Simulation summary

We ran PET-OMat-S (machine-learned potential) on Cu3AgIn2 [P1] (remark: doubtful) and found that its volume is 16.5 Å³ per atom.
We ran DFT (r2SCAN) on WRu3Al2 [P4/mmm, No. 123] (biaxially strained by +1% in the (100) plane) and found that its volume is 14.0 Å³ per atom.
When In2AlGaS4 [C2, No. 5] is calculated with DFT (LDA), the volume is 23.5 Å³ per atom.
As measured, unstrained Ti (P63/mmc) has a volume of 17.66 Å³/atom (diffraction). When hexagonal close-packed Ti (biaxially strained by +1.5% in the (10-10) plane) is calculated with DFT-PBEsol, the volume is 17.0 Å³ per atom.
We ran rVV10 on Hf2ZrPbSe8 [P3m1, No. 156] and found that its volume is 26.7 Å³ per atom.
We ran DFT (r2SCAN) on pyrite-type ZnO2 and found that its volume is 9.7 Å³ per atom.
We ran PET-MAD-S 1.6 (machine-learned potential) on Sn5Pb3Si2 [Cm, No. 8] and found that its volume is 33.6 Å³ per atom.
When CaPd2Sn [R-3m] is calculated with BEEF-vdW, the volume is 21.6 Å³ per atom.
We ran PET-OMAD-S (machine-learned potential) on NbTa2C3 [C2/m] and found that its volume is 11.0 Å³ per atom.
When Rb2BaPtO4 [I-4m2, No. 119] is calculated with hybrid DFT (HSE06), the volume is 18.7 Å³ per atom.
We ran hybrid DFT (HSE06) on RaSrPd2O6 [P3m1, No. 156] and found that its volume is 15.1 Å³ per atom.
We ran PET-OMAD-S (machine-learned potential) on In3GaBNP4 [Cm, No. 8] and found that its volume is 18.8 Å³ per atom.
We ran MACE-MPA-0 (machine-learned potential) on BaRh2GeAs [I4mm] (+1.5% biaxial strain in the (001) plane) and found that its volume is 22.3 Å³ per atom.
When Ag2B2Te2SSe [C2] is calculated with DFT-PBEsol, the volume is 19.9 Å³ per atom.
We ran DFT (LDA) on Hf2Ti2CN3 [Pmmm] and found that its volume is 10.4 Å³ per atom.
When In2Ga3P3As2 [R3m, No. 160] is calculated with hybrid DFT (HSE06), the volume is 23.5 Å³ per atom.
We ran rev-vdW-DF2 on PdNiAuIn [Pmmm, No. 47] and found that its volume is 15.7 Å³ per atom.
In the lab, unstrained VPt2 (Immm) shows a volume of 14.39 Å³/atom (diffraction). When MoPt2-type VPt2 [Immm, No. 71] (biaxially strained by -2.25% in the (010) plane) is calculated with DFT-PBEsol, the volume is 13.9 Å³ per atom.
We ran r2SCAN+rVV10 on FrCs4HBr4 [I4/m, No. 87] (uniaxially strained by -1.5% along [100]) and found that its volume is 44.7 Å³ per atom.
We ran PBE0-1/3 on CdGeAsSb [Cc, No. 9] (biaxially strained by -1% in the (100) plane) and found that its volume is 27.4 Å³ per atom.
Measurements on BiVO4 (Pbcn) find a volume of 13.44 Å³/atom (diffraction). We ran r2SCAN+D3(BJ)-ATM on BiVO4 [C2, No. 5] and found that its volume is 15.0 Å³ per atom.
We ran r2SCAN+D3(BJ)-ATM on Ba2TiNbO6 [Fm-3m, No. 225] (4 GPa) and found that its volume is 12.9 Å³ per atom.
We ran DFT-PBEsol on Ba2CuAu [P63/mmc] (-0.75% uniaxial strain along [1-100]) and found that its volume is 35.9 Å³ per atom.
When MgIr3 [Imm2, No. 44] (biaxially strained by -1.5% in the (001) plane) is calculated with vdW-DF-cx, the volume is 14.1 Å³ per atom.
We ran DFT (r2SCAN) on NaAlNH [P63mc] and found that its volume is 11.3 Å³ per atom.
We ran DFT (r2SCAN) on Ta4Pt [Fmmm, No. 69] and found that its volume is 17.4 Å³ per atom.
When Na2SrSnTe4 [I-42m, No. 121] is calculated with DFT-PBEsol, the volume is 31.0 Å³ per atom.
We ran hybrid DFT (HSE06) on W5Mo4 [I4/mmm, No. 139] (5 GPa) and found that its volume is 15.4 Å³ per atom.
We ran DFT (LDA) on Ba3Sr3S2Se4 [C2, No. 5] and found that its volume is 30.4 Å³ per atom.
When MgZn4SSe4 [R3m] is calculated with hybrid DFT (HSE06), the volume is 23.1 Å³ per atom.
When Cs2SnCl4Br2 [I4/mmm, No. 139] is calculated with DFT (LDA), the volume is 29.5 Å³ per atom.
When TaNb2Al [P4/mmm, No. 123] is calculated with WC, the volume is 17.1 Å³ per atom.